compound; symmetry; lab value; functional; volume [Å³/atom]
nickel (Ni); -; volume = 10.94 Å³/atom (293 K, diffraction); SevenNet-l3i5 (machine-learned potential); 10.8
Al₃CoTaTi; Amm2; -; MACE-MPA-0 (machine-learned potential); 15.1
Ru₂SrAs₂; I4/mmm; -; DFT-r2SCAN; 19.9
Na2MnN2; P-3m1; -; PET-OMat-S (machine-learned potential); 13.6
zinc-blende HgSe; F-43m; volume = 28.07 Å³/atom (diffraction); SevenNet-0 (machine-learned potential); 30.9
LaSO; Cmce; volume = 19.43 Å³/atom (diffraction); DFT-r2SCAN; 19.5
protactinium dicarbide (PaC₂); I4/mmm; -; MACE-MPA-0 (machine-learned potential); 13.2
Ge₂BiSbTe₅; Cm; -; PET-OMat-S (machine-learned potential); 33.3